{"compound": "Co4B3", "space_group": "C2/c, No. 15", "method": "PET-OMat-S (machine-learned potential)", "remark": "without LO-TO splitting", "highest phonon wavenumber at q = 0 (without LO–TO splitting) [1/cm]": 720}
{"compound": "PbSi2Ge3", "space_group": "C2221", "method": "PBE", "density [g/cm^3]": 5.320, "average nearest-neighbor distance [Å]": 2.485, "lattice constant a [Å]": 5.879, "b [Å]": 17.49, "cell length c [Å]": 5.844}
{"compound": "Fe2Co4InSb", "space_group": "R-3m, No. 166", "system": "+2.25% shear strain between [11-20] and [1-100]", "method": "MACE-MPA-0 (machine-learned potential)", "strain energy [meV atom⁻¹]": 1.729, "shear stress τ [GPa]": 1.856}
{"compound": "NiAg", "space_group": "P-6m2, No. 187", "method": "LDA (VWN)", "calculated bandgap [eV]": 0.0}
{"compound": "La3Pb7", "space_group": "Cmmm, No. 65", "method": "PET-MAD-S 1.6 (machine-learned potential)", "bulk modulus B [GPa]": 38}
{"compound": "Zr2WMoN4", "space_group": "Cm, No. 8", "system": "-1% biaxial strain in the (001) plane", "method": "r²SCAN", "density of states within about 0.2 eV of the Fermi energy [states/eV per atom]": 0.304, "strain energy [meV atom⁻¹]": 4.773, "average in-plane stress (tensile positive) [GPa]": -6.683}
{"compound": "GeSi5N8", "space_group": "Pm, No. 6", "system": "-1% uniaxial strain along [010]", "method": "HSE06@PBE", "calculated bandgap [eV]": 5.7}
{"compound": "ZrVC2", "space_group": "C2/m, No. 12", "method": "RPBE", "remark": "doubtful: it includes the strain energy of another functional's geometry", "E_f [eV/atom]": -0.6}
{"compound": "MnS", "space_group": "P63/mmc, No. 194", "system": "at 6 GPa", "method": "PET-OMat-S (machine-learned potential)", "V/N [Å³ per atom]": 14, "experiment": "MnS (F-43m) at ambient pressure: volume 21.95 Å³/atom (diffraction)"}
{"compound": "CdZnSeTe", "space_group": "P3m1, No. 156", "system": "+2.4% uniaxial strain along [11-20]", "method": "PET-OMAD-S (machine-learned potential)", "V/N [Å³ per atom]": 28}
{"compound": "LuPtNiSi2", "space_group": "I4mm", "method": "LDA", "density of states within about 0.2 eV of the Fermi energy [states/eV per atom]": 0.404}
{"compound": "Bi3AlO6", "space_group": "R3, No. 146", "method": "PBEsol", "calculated bandgap [eV]": 2.3}
{"compound": "Ga4ISe2S", "space_group": "Cm, No. 8", "method": "LDA", "remark": "doubtful: it relaxed to a cell whose proportions differ from the given one's by over 8%", "V/N [Å³ per atom]": 24}
{"compound": "FeVO4", "space_group": "Cmmm", "method": "PBEsol", "lattice constant a [Å]": 6.277, "b [Å]": 6.313, "cell length c [Å]": 2.764, "density [g/cm^3]": 5.179, "average nearest-neighbor distance [Å]": 1.870, "experiment": "FeVO4 (P-1): density 3.6 g/cm³"}
{"compound": "PtCo2Si3", "space_group": "P4/mmm, No. 123", "method": "r²SCAN", "magnetization M [μB/atom]": 0.3}
{"compound": "CaH2", "space_group": "Fm-3m, No. 225", "method": "PBEsol", "lattice constant a [Å]": 5.367, "density [g/cm^3]": 1.808, "average nearest-neighbor distance [Å]": 2.324, "shortest H nearest-neighbour distance [Å]": 2.324, "maximum first-shell bond length around hydrogen [Å]": 2.324, "experiment": "CaH2 (Pnma): density 1.9 g/cm³ (298 K)"}